DFT results

At the optB88-vdW level, orthorhombic BiO(IO$_3$) (Pca2$_1$) shows a formation enthalpy of -0.92 eV per atom.

At the revTPSS level, ZrGeO4 (I41/a) shows a unit-cell parameter a of 4.899 angstrom and a lattice parameter c of 10.595 angstrom. Experiment gives ZrGeO4 (I41/a) a = 4.87, c = 10.57 Å (scheelite type).

At the vdW-DF-cx level, tetragonal U$_3$Si shows a spin moment at the U site of 0.00 Bohr magnetons.

At the PET-OMATPES (a learned potential that was trained on r2SCAN), at its own relaxed structure and not DFT's level, Ru2TiGe (Fm-3m) shows a volume per atom of 13.8 Å3/atom.

At the RPBE level, tetragonal BiOBr (remark: it relaxed far from the starting structure) shows a formation enthalpy of -1.02 eV per atom. Measurements on it find a formation enthalpy of -297 kJ/mol.

At the vdW-DF3-opt2 level, monoclinic Pb$_3$BiV$_3$O$_{12}$ (Cc) shows a volume per atom of 16.5 Å3/atom.

According to PBE0, monoclinic H$_4$B$_2$O$_4$ (P2$_1$/c) has a formation enthalpy of -1.42 eV per atom. Measurements on H4B2O4 (phase not stated) find a formation enthalpy of -335.6 kcal/mol, or -1.455 eV/atom (single crystal, 298 K, reaction calorimetry).

At the r2SCAN+rVV10 level, α-Li$_3$N shows a formation enthalpy of -0.46 eV per atom. Experimentally, Li3N (P6/mmm) has a formation enthalpy of -0.425 eV/atom.

At the OFR2 level, 2H-MoSe2 (P63/mmc) shows a volume per atom of 20.8 Å3/atom.

At the B3LYP level, Pd3Pb (Pm-3m) shows a volume per atom of 17.9 Å3/atom. Measurements on Pd3Pb (Pm-3m) find a volume of 16.16 Å³/atom (diffraction).

At the SCAN level, KNb3O8 (Cmcm) (remark: without LO-TO splitting) shows a highest optical phonon frequency at Γ of 999 1/cm.

At the DFT-r2SCAN level, monoclinic AuSe (C2/m) shows a formation enthalpy of -0.13 eV per atom. Experiment gives AuSe (C2/m) a formation enthalpy of -9.008 kJ/mol, or -0.04668 eV/atom.

At the revPBE+D3 level, rock-salt CaSe shows a volume per atom of 25.0 Å3/atom.

At the r2SCAN+D4 level, trigonal BiTeI (P3m1) shows a static k value of 25.7.

At the BEEF-vdW level, monoclinic KSb$_5$S$_8$ (Pc) shows a formation enthalpy of -0.44 eV per atom.

At the r2SCAN+rVV10 level, 3C-AlN shows an atomization energy per atom of 5.92 eV per atom. Experiment gives AlN (wurtzite, P63mc) a cohesive energy of 5.81 eV per atom.

At the OFR2 level, alpha-BeH$_2$ (Ibam) shows a volume per atom of 7.7 Å3/atom. In experiments on BeH2 (Ibam), the volume is 8.09 Å³/atom (diffraction).

At the vdW-DF-cx level, orthorhombic CoB (Pnma) shows a spin moment at the Co site of 0.00 Bohr magnetons.

According to r2SCAN0, lacunar spinel GaNb$_4$S$_8$ has a calculated E$_g$ of 1.08 eV. In the lab, it shows a band gap of 0.13 eV (cubic lacunar spinel, single crystal, 300 K, infrared reflectivity).

According to OFR2, B2 CoAl (Pm-3m) has a formation enthalpy of -0.59 eV per atom. Experimentally, CoAl (Pm-3m) has a formation enthalpy of -108 kJ/mol (give or take 0.03, by calorimetry, though another measurement gave -0.694 eV).

At the optB86b-vdW level, bytízite (Cu$_3$SbSe$_3$) shows a formation enthalpy of -0.12 eV per atom. When it is measured, the formation enthalpy is -164 kJ/mol (298 K, EMF).

According to DFT-HSE06, B2 MgAg (Pm-3m) has an isotropic shear modulus of 29.9 GPa, an effective isotropic Young modulus Y of 77.6 GPa, a Poisson's ratio (polycrystalline average) of 0.297, a second-order elastic constant C$_{11}$ of 81.6 GPa, a second-order elastic constant C$_{12}$ of 54.9 GPa and a second-order elastic constant C$_{13}$ of 54.9 GPa. As measured, it has a C11 of 85 GPa and a C12 of 56 GPa (B2, single crystal, 298 K).

According to DFT-HSE06, orthorhombic AlOCl (Pmmn) has a calculated E$_g$ of 7.29 eV.

At the B3LYP level, monoclinic Li$_2$ZrO$_3$ shows a calculated direct band gap of 5.92 eV. Experimentally, it has a smallest direct gap of 5.5 eV (powder, UV-vis diffuse reflectance).